* WMoSe4 (P-6m2), +1.5% biaxial strain in the (0001) plane, other dimensions held: HSE06@PBE computed lowest direct bandgap 1.807 eV [experiment: unstrained WMoSe4 (alloy, P63/mmc): smallest direct gap 1.56 eV (optical absorption at room temperature)]
* Mg4SSe2Te (Pm): PBE+rVV10L (remark: doubtful: it includes the strain energy of another functional's geometry) formation energy per atom -1.17 eV per atom
* BCT-ZnO: PBE+D3(BJ) volume 12.6 Å3/atom [experiment: ZnO (P63mc): volume 11.90 Å³/atom (293 K, diffraction)]
* zinc-blende GaP (F-43m): PET-OMAD-S (machine-learned potential) volume 20.1 Å3/atom [experiment: volume 20.24 Å³/atom (diffraction)]
* rhombohedral LiSbSe2 (R-3m): HSE06@PBE computed lowest direct bandgap 1.027 eV
* orthorhombic HfV3Si4 (Pmm2), +2% isotropic strain within the (100) plane: GGA-PBE distance from V to its farthest first-shell neighbor 3.039 Å, lattice strain perpendicular to the (100) planes -3.864 %
* monoclinic InGaO3 (Cm), +3.6% isotropic strain within the (001) plane: GGA-PBEsol volume 12.7 Å3/atom [experiment: unstrained InGaO3 (P63/mmc): volume 11.42 Å³/atom (diffraction)]
* tetragonal Hg5S2Se2Te (I-4m2): PET-OMat-S (machine-learned potential) lowest q = 0 optical phonon frequency ν_opt (minus sign if imaginary) 15.75 cm⁻¹
* orthorhombic BaTiO3: GGA-PBEsol distance from Ti to its farthest first-shell neighbor 2.166 Å
* monoclinic SnGe3O4 (Pm): GGA-PBE me* 0.58 mₑ
* YZr2Co13C2 (P6/mmm): GGA-PBE maximum site-projected spin moment 1.500 μ_B
* rhombohedral Cu2InAlO4 (R-3m), ε_[0001] = +3%, uniaxial: GGA-PBEsol (remark: doubtful) mean strain normal to the load axis -1.093 %